crystal, symmetry, case, experiment, method, remark, result
Pt2Al3, I4/mmm, on the lattice of Ru2Al3, -, PET-MAD-S 1.6 (machine-learned potential), -, lowest optical phonon frequency at Γ (imaginary shown as negative) 84.36 1/cm
W3Zn, No. 223, -, -, HSE, -, calculated energy band gap 0.0 eV
Li3Sb, No. 225, -, volume = 17.75 Å³/atom (diffraction), r²SCAN, -, mean atomic volume 17 Å3/atom
RbMgSb, No. 129, -, -, HSE, -, calculated minimum direct band gap 1.691 eV
In3Ga2PAs4, No. 44, -, -, GGA-PBEsol, -, bulk modulus B0 62 GPa
SrAg2P4, No. 139, in the unit cell of SrPd2P4, -, WC, -, density of states within about 0.2 eV of the Fermi energy 0.375 states/eV per atom
CrNb2CN2, No. 71, "(010) in-plane biaxial strain of +3%, no out-of-plane cell relaxation", -, PBEsol+DMFT, -, largest local d moment surviving at long times in the paramagnet 2.450 μ_B; highest instantaneous on-site magnetic moment of the d electrons 2.875 μ_B
Ti2Pt2Ni2InAl, No. 115, uniaxial strain ε = -1% along [001], -, SevenNet-0 (machine-learned potential), without LO-TO splitting, highest Γ-point phonon frequency 285 1/cm
KGeO6I, P312, +2.4% uniaxial strain along [1-100], -, GGA-PBEsol, -, mean atomic volume 15 Å3/atom
VPdS2, R-3m, -, -, PET-OMat-S (machine-learned potential), -, heat of formation -0.7 eV atom⁻¹
Mg2YBiO6, No. 146, -, -, r²SCAN, -, calculated minimum direct band gap 2.549 eV
Ca3ZnN2O, No. 123, -, -, DFT-LDA, -, bulk modulus B0 109 GPa
PtAg3, No. 221, +2% equibiaxial strain in (111), -, r2SCAN+SOC, doubtful, average Fermi velocity 9.101 10⁵ m/s
ZrIrCoAl, No. 216, -, -, GGA-PBEsol, -, density of states within about 0.2 eV of the Fermi energy 0.373 states/eV per atom; average Fermi velocity 3.738 10⁵ m/s; electron spin polarization in an energy window around EF 61.96 %; Hill shear modulus 77.48 GPa; VRH Young's modulus 205.7 GPa; elastic stiffness coefficient c11 273.1 GPa
AgCd2InSe4, No. 8, -, -, PET-OMat-S (machine-learned potential), -, lowest optical phonon frequency at Γ (imaginary shown as negative) 25.75 1/cm
RuAl3, No. 164, -, -, SG4, -, ρλ along the c-axis 6.647 10⁻¹⁶ Ω m²
MgZnTe2, No. 115, "(3,3) superlattice", -, GGA-PBEsol, -, "κl,avg (300 K) 7.412 W/m-K; lattice thermal conductivity perpendicular to the c axis at room temperature 8.211 W/m-K; c-axis κ_lat at room temperature 5.815 W/m-K; Tr(κL)/3 at room temperature with zero isotopic mass variance 7.617 W/m-K"
Ta3Sb, Pm-3m, -, -, rSCAN, doubtful, density of states within about 0.2 eV of the Fermi energy 0.244 states/eV per atom; average Fermi velocity 3.707 10⁵ m/s
BaAuIn3, No. 107, -2% equibiaxial strain in (110), -, PET-MAD-S 1.6 (machine-learned potential), -, strain energy per atom 6.183 meV atom⁻¹; mean in-plane stress (negative in compression) -1.799 GPa
B7N2P4As, No. 160, -, -, r2SCAN+rVV10, -, mean atomic volume 10 Å3/atom
HfTiNbSn, P4mm, -, -, HLE17, -, density of states within about 0.2 eV of the Fermi energy 0.766 states/eV per atom; average Fermi velocity 3.411 10⁵ m/s
RbCl2, No. 12, in the unit cell of CsCl2, -, HSE, without LO-TO splitting, highest Γ-point phonon frequency 456 1/cm
PbZrP2O8, No. 164, -, -, r²SCAN, doubtful, conduction-band effective mass 1.15 m₀
A15 Mo3Si, -, -, -, PBEsol+SOC, -, density of states within about 0.2 eV of the Fermi energy 0.490 states/eV per atom
In2Ga2BN5, No. 119, -, -, HSE, -, conduction-band effective mass 0.18 m₀
Ba4ZnCd, No. 65, "(001) in-plane biaxial strain of -4.5%, no out-of-plane cell relaxation", -, r²SCAN, -, mean NN distance 3.432 Å; minimum distance from Ba to its nearest neighbors 3.425 Å; longest Ba bond length in the first coordination shell 4.131 Å
Sr2YAgSe4, No. 10, 4 GPa, -, evGW0@r2SCAN, -, calculated energy band gap 1.8 eV
MgSc2SiN4, I-42m, -, -, r2SCAN+D3(BJ)-ATM, -, calculated energy band gap 2.9 eV
YMn2Zn, No. 160, -, -, GGA-PBEsol, -, mean atomic volume 17 Å3/atom
SrHOI, P63mc, at 6 GPa, -, HLE17, -, calculated minimum direct band gap 5.414 eV
La2Rh, No. 58, -, -, HSE, -, mean atomic volume 33 Å3/atom
Ti2Al, No. 71, -, -, HSE, -, density of states within about 0.2 eV of the Fermi energy 0.318 states/eV per atom; average Fermi velocity 4.440 10⁵ m/s